Computed values

## In2Cu in Fm-3m, No. 225, pressure: 20 GPa, input space group: Fm-3m
GGA-PBEsol results
average volume per atom: 17 A^3/atom

## In2PAs in P3m1, No. 156
r²SCAN results
E_form: -0.4 eV/atom

## MoSeTe, two-dimensional crystal
GGA-PBE results
average electron effective mass: 0.61 m0

## Re2SeMoO12 in P4mm, No. 99, lattice fixed to that of Re2WMoO12
GGA-PBEsol results
remark: doubtful
density of electronic states g(E) within roughly 0.4 eV on either side of the Fermi level: 0.117 states/eV per atom

## In2GaAlSbAs3 in Pmm2, +2% uniaxial strain along [010]
HSE results
calculated minimum direct band gap: 0.901 eV

## ZrSi2O6 in C2, +1% uniaxial strain along [100]
RPBE results
average volume per atom: 16 A^3/atom

## TiZr2O6 in Immm, No. 71, at a pressure of 3 GPa
rigid-ion Morse (force field) results
remark: without LO-TO splitting
maximum zone-center phonon frequency (no LO-TO splitting): 873 cm-1

## Dy3CoHg2 in Fd-3m, No. 227
GGA-PBE results
average volume per atom: 24 A^3/atom

## LaCrGe3 in P6_3/mmc, No. 194
GGA-PBEsol results
magnetization M: 0.3 Bohr magnetons per atom
measured: saturation moment per atom 0.25 μB (hexagonal)

## ReSb4 in P-1, No. 2, +0.5% (100) biaxial strain
GGA-PBE results
calculated band gap: 0.0 eV

## Fe2PtNi in Pmmm
SevenNet-l3i5 (machine-learned potential) results
remark: doubtful: it relaxed to a cell whose proportions differ from the given one's by over 8%
lowest zone-centre optic mode frequency (negative when imaginary): 105.5 cm-1

## TaWCo6 in P-6m2, No. 187
LDA results
density of electronic states g(E) within roughly 0.2 eV on either side of the Fermi level: 0.928 states/eV per atom
Hill-averaged shear modulus G_H: 157.2 GPa
Young's modulus E in the Hill approximation: 405.7 GPa
C11: 542.1 GPa
C12: 228.2 GPa
C13: 191.5 GPa

## CsCl-type RuSi in Pm-3m
GGA-PBEsol results
cell parameter a: 2.915 Å
mass per unit volume: 8.663 g/cc
average nearest-neighbour interatomic distance: 2.524 Å
shortest Si–neighbor distance in the first coordination shell: 2.524 Å
maximum distance from Si to its first-shell neighbors: 2.524 Å
measured: a = 2.9 Å (α, CsCl type), density 8.5 g/cm³ (β, B2)

## Al4NP3 in R3m
GFN1-xTB (tight binding) results
C44: 30.37 GPa

## Pb2ZrRuO6 in I4mm, No. 107
TPSS results
calculated band gap: 0.0 eV

## Sn5Si9 in R3m, No. 160
PET-OMAD-S (machine-learned potential) results
Hill-averaged shear modulus G_H: 30.76 GPa
Young's modulus E in the Hill approximation: 79.25 GPa
C11: 104.0 GPa
C12: 41.73 GPa
C13: 36.82 GPa
C33: 123.9 GPa

## TiSiO4 in Cmmm, No. 65, under uniaxial strain of -2.25% in the [100] direction, other dimensions fixed
GGA-PBE results
lowest zone-centre optic mode frequency (negative when imaginary): 150.6 cm-1

## Zn3As2 in Pn-3m, No. 224, at a pressure of 4 GPa
r²SCAN results
remark: doubtful
density of electronic states g(E) within roughly 0.2 eV on either side of the Fermi level: 0.117 states/eV per atom

## Ba2InAsO6 in P4/mmm, No. 123
r²SCAN results
density of electronic states g(E) within roughly 0.2 eV on either side of the Fermi level: 0.022 states/eV per atom

## fcc W
PW91 results
average volume per atom: 17 A^3/atom
measured: W (Im-3m): volume 15.85 Å³/atom (diffraction)

## Ag2Co7Sn2Bi in P3m1
SevenNet-0 (machine-learned potential) results
C11: 190.6 GPa
C12: 136.5 GPa
C13: 96.61 GPa
C33: 161.4 GPa
C44: 10.03 GPa

## H2ZnO2, two-dimensional crystal, isotropic in-plane strain of +0.5%
PBE+D3 results
lowest zone-centre optic mode frequency (negative when imaginary): 215.4 cm-1

## CrTaTe4 in P2/m, -2% uniaxial strain along [010]
rev-vdW-DF2 results
cell parameter a: 6.423 Å
lattice parameter b: 3.656 Å
unit-cell edge length c: 6.770 Å
mass per unit volume: 7.765 g/cc
average nearest-neighbour interatomic distance: 2.723 Å
shortest Ta–neighbor distance in the first coordination shell: 2.775 Å

## SrCaFeNbO6 in F-43m, No. 216
revTPSS results
remark: doubtful: the run may have ended in a false, metastable or unconverged electronic or spin state
density of electronic states g(E) within roughly 0.2 eV on either side of the Fermi level: 0.496 states/eV per atom
spin polarization near E_F: -33.64 %
largest atomic spin magnetic moment: 2.384 Bohr magnetons

## TaPdGe in P4/nmm, on the lattice of VPdGe
rSCAN results
density of electronic states g(E) within roughly 0.2 eV on either side of the Fermi level: 0.545 states/eV per atom

## CsCl-type RuAl
GGA-PBE results
density of electronic states g(E) within roughly 0.2 eV on either side of the Fermi level: 0.807 states/eV per atom
average Fermi velocity: 5.466 10⁵ m/s

## delta2-MoN
vdW-DF-cx results
density of electronic states g(E) within roughly 0.2 eV on either side of the Fermi level: 0.490 states/eV per atom
average Fermi velocity: 6.823 10⁵ m/s

## BaAg2O2 in I4_1/amd, No. 141, +1% (110) biaxial strain
GGA-PBEsol results
remark: doubtful: the differences between the cells may be largely numerical noise or rounding
orientationally averaged effective hole mass (harmonic average): 0.569 m0

## ZrSe2, sheet, +6% uniaxial strain in its plane, at right angles to a shortest lattice vector
GGA-PBEsol results
ionization energy: 5.5 eV

## Bi2Sb2Te3Se3, two-dimensional crystal, isotropic in-plane strain of +1.6%
GGA-PBEsol results
ionization energy: 5.4 eV

## Au7Cu3 in C2, No. 5, +3% (100) biaxial strain
GGA-PBE results
cell parameter a: 9.590 Å
lattice parameter b: 5.144 Å
unit-cell edge length c: 7.457 Å
mass per unit volume: 15.40 g/cc
average nearest-neighbour interatomic distance: 2.773 Å
shortest Cu–neighbor distance in the first coordination shell: 2.751 Å

## TiNbN2 in I4_1/amd, No. 141
optB88-vdW results
density of electronic states g(E) within roughly 0.2 eV on either side of the Fermi level: 0.502 states/eV per atom
ΔE (vs. P-6m2 phase): -68.09 meV per atom